Task: estimate the rev-vdW-DF2 result for Nb3ReS4Se4 (space group P3m1) (-1% biaxial strain in the (0001) plane).
Answer: density of states within about 0.4 eV of the Fermi energy 0.676 states/eV per atom

Task: estimate the SevenNet-l3i5 (machine-learned potential) result for AlGaSb2 (space group P4/mmm).
Answer: K0 61 GPa

Q: What does SevenNet-0 (machine-learned potential) give for 2H-AuAlO2 (space group P63/mmc) (-1% biaxial strain in the (0001) plane)?
A: The volume is 11 Å3/atom.

Q: What does DFT (PBEsol) give for ordered Cd0.5Zn0.5S (space group P3m1) (-3% biaxial strain in the (11-20) plane)?
A: The minimum optical phonon frequency ω_min at the Γ point (imaginary modes negative) is 47.01 1/cm.

Q: What does PET-OMat-S (machine-learned potential) give for SnGe3Se4 (space group C2/m) (-1% biaxial strain in the (001) plane)?
A: The strain energy is 1.487 meV atom⁻¹ and the average in-plane stress (tensile positive) is -0.994 GPa.

Q: What does SevenNet-l3i5 (machine-learned potential) give for ThSbSe (space group P4/nmm)?
A: The volume is 27 Å3/atom.

Q: What does DFT-LDA give for PbBi2TiO6 (space group R3) (+1% biaxial strain in the (0001) plane)?
A: The hole conductivity effective mass (directional harmonic mean) is 0.969 m_0.

Task: estimate the DFT (PBE) result for CaPd2P2 (space group I4/mmm) (on the lattice of CaPd2As2).
Answer: theoretical band gap 0.0 eV
Experimentally, unstrained CaPd2P2 (ThCr2Si2 type, I4/mmm) has a band gap of 0 eV (a metal, no gap).

Task: estimate the DFT-LDA result for MgSn5O6 (space group Cm).
Answer: CBM effective mass 0.33 m_0

Q: What does AM05 give for SiSn (space group Pm-3m) (at 2 GPa)?
A: The density of states within about 0.2 eV of the Fermi energy is 0.519 states/eV per atom and the average Fermi velocity is 14.90 10⁵ m/s.

Q: What does PBE+D3(BJ) give for NbW3Se4Te4 (space group Pm) (+1.5% shear strain between [010] and [100])?
A: The strain energy is 0.999 meV atom⁻¹ and the shear stress τ is 0.912 GPa.

Q: What does HSE06@PBE give for hexagonal La2O2S (space group P-3m1) (+2.4% biaxial strain in the (11-20) plane)?
A: The theoretical band gap is 4.1 eV.

Q: What does PBE+D3(BJ) give for SbAsP2 (space group P1) (+2.25% shear strain between [010] and [100]) (remark: without LO-TO splitting)?
A: The maximum zone-center phonon frequency (no LO-TO splitting) is 337 1/cm.

Task: estimate the DFT (PBEsol) result for CoPt2Ni (space group Pmmm) (-4.5% biaxial strain in the (001) plane).
Answer: density of states within about 0.2 eV of the Fermi energy 1.201 states/eV per atom, average Fermi velocity 3.104 10⁵ m/s, spin polarization P close to the Fermi level -41.67 %, largest on-site spin moment 1.876 μ_B, strain energy 82.96 meV atom⁻¹ and average in-plane stress (tensile positive) -22.11 GPa

Q: What does PBE+D3 give for Ag5CuSn2 (space group Pmm2) (remark: doubtful: it includes the strain energy of another functional's geometry)?
A: The formation energy per atom is 0.0 eV atom⁻¹.

Q: What does PET-OMat-S (machine-learned potential) give for K6MnCl8 (space group Fm-3m)?
A: The minimum optical phonon frequency ω_min at the Γ point (imaginary modes negative) is 55.76 1/cm.

Q: What does HSE06 hybrid DFT give for CdHgZnSe3 (space group Imm2)?
A: The theoretical band gap is 1.2 eV.

Task: estimate the rev-vdW-DF2 result for WSSe (space group P-3m1) (P-3m1 order with 15% unlike pairs).
Answer: formation energy per atom -0.7 eV atom⁻¹

Q: What does revPBE give for A15 Ti3Sb (remark: doubtful: it includes the strain energy of another functional's geometry)?
A: The formation energy per atom is -0.4 eV atom⁻¹.

Q: What does DFT-LDA give for HgZnSTe (space group R3m) (at 2 GPa)?
A: The volume is 25 Å3/atom.

Task: estimate the DFT (PBE) result for NbV (space group Pm-3m).
Answer: K0 172 GPa
Measurements on NbV (alloy, Im-3m) find a bulk modulus of 153.8 GPa (from elastic constants measured by in-situ neutron diffraction).

Task: estimate the DFT (PBEsol) result for TaInSe2 (space group P-6m2) (+4.5% shear strain between [0001] and [1-100]).
Answer: density of states within about 0.2 eV of the Fermi energy 0.369 states/eV per atom, average Fermi velocity 4.867 10⁵ m/s, strain energy 1.133 meV atom⁻¹ and shear stress τ 0.319 GPa

Task: estimate the DFT (PBEsol) result for PbSnHfTiO6 (space group F-43m) (at 9 GPa).
Answer: lattice parameter a 7.909 Å, crystallographic density Dx 8.705 g/cm^3, average nearest-neighbor distance ⟨dNN⟩ 2.107 Å, minimum first-shell distance around Ti 1.920 Å, distance from Ti to its farthest first-shell neighbor 1.920 Å and relative volume variation -4.298 %

Q: What does DFT (PBE) give for Hf4C3N (space group Pm-3m) (+0.8% biaxial strain in the (001) plane)?
A: The crystallographic density Dx is 12.71 g/cm^3, the average nearest-neighbor distance ⟨dNN⟩ is 2.302 Å, the minimum first-shell distance around Hf is 2.302 Å, the distance from Hf to its farthest first-shell neighbor is 2.328 Å and the strain along the (001) plane normal is -0.310 %.

Task: estimate the PET-OMAD-S (machine-learned potential) result for NbV4Si3 (space group I4/mcm) (remark: without LO-TO splitting).
Answer: maximum zone-center phonon frequency (no LO-TO splitting) 511 1/cm

Q: What does DFT (PBEsol) give for RuCoPtSi6 (space group Imm2)?
A: The density of states within about 0.2 eV of the Fermi energy is 0.372 states/eV per atom.

Q: What does PET-MAD-S 1.6 (machine-learned potential) give for NaYIr5Ag5 (space group Cmm2)?
A: The volume is 19 Å3/atom.

Task: estimate the r²SCAN+rVV10 result for GaBAsP (space group R3m).
Answer: crystallographic density Dx 4.602 g/cm^3, average nearest-neighbor distance ⟨dNN⟩ 2.093 Å, lattice parameter a 3.609 Å, cell parameter along the c axis 17.89 Å and mean radius of the first coordination shell around the phosphorus site 1.955 Å

Task: estimate the DFT-LDA result for YInN2 (space group R-3m).
Answer: minimum optical phonon frequency ω_min at the Γ point (imaginary modes negative) 110.0 1/cm

Q: What does GFN1-xTB (tight binding) give for α-Si3N4 (space group P31c) (-1% biaxial strain in the (11-20) plane)?
A: The strain energy is 2.436 meV atom⁻¹ and the average in-plane stress (tensile positive) is -3.475 GPa.

Task: estimate the r²SCAN+rVV10 result for HgMn3Te4 (space group P-3m1).
Answer: total magnetic moment per atom 1.5 μB/atom

Task: estimate the DFT (PBEsol) result for AuCdSn2 (space group P-3m1) (-3% biaxial strain in the (10-10) plane).
Answer: density of states within about 0.2 eV of the Fermi energy 0.348 states/eV per atom, strain energy 10.36 meV atom⁻¹ and average in-plane stress (tensile positive) -2.324 GPa